DFT results

cubic SrF2 in Fm-3m | DFT (r2SCAN) | mean atomic volume 16.2 Å^3/atom; vs experiment: volume 15.54 Å³/atom (diffraction)
ordered Sn0.5Si1.5GeC in P3m1, trigonal, +2% (0001) biaxial strain | GFN1-xTB (tight binding) | mean atomic volume 18.0 Å^3/atom
CdGa2SnO6 in P-3m1, -2% biaxial strain in the (0001) plane | PBE+D3(BJ) | mean atomic volume 12.4 Å^3/atom
TaNbAsP in Imm2, -0.8% uniaxial strain along [010] | DFT-PBEsol | mean atomic volume 16.2 Å^3/atom